Computed values

a hybrid's calculation of manganese's light (HSE06 ΔSCF on r2SCAN+U's structure, scaled to measurement) predicts that BaF4Zn (Cmc21) has a Mn²⁺ photoluminescence (PL) energy of 1.90 eV.
a hybrid's calculation of manganese's light (HSE06 ΔSCF on r2SCAN+U's structure, scaled to measurement) gives LiO4VZn (Pna21) a Mn²⁺ photoluminescence (PL) energy of 2.17 eV.
a hybrid's calculation of manganese's light (HSE06 ΔSCF on r2SCAN+U's structure, scaled to measurement) gives ordered Mg0.25Cd0.75Cl2 (R-3m) a Mn²⁺ photoluminescence (PL) energy of 1.89 eV.
a hybrid's calculation of manganese's light (HSE06 ΔSCF on r2SCAN+U's structure, scaled to measurement) gives B2Ba2MgO6 (R-3m) a Mn²⁺ photoluminescence (PL) energy of 2.05 eV.
a hybrid's calculation of manganese's light (HSE06 ΔSCF on r2SCAN+U's structure, scaled to measurement) predicts that CaLiO4P (I-4) has a Mn²⁺ photoluminescence (PL) energy of 2.21 eV.
a hybrid's calculation of manganese's light (HSE06 ΔSCF on r2SCAN+U's structure, scaled to measurement) predicts that normal spinel Al2MgO4 has a Mn²⁺ photoluminescence (PL) energy of 2.39 eV.
a hybrid's calculation of manganese's light (HSE06 ΔSCF on r2SCAN+U's structure, scaled to measurement) gives O6Rb2Si2Zn (C2221) a Mn²⁺ photoluminescence (PL) energy of 2.33 eV.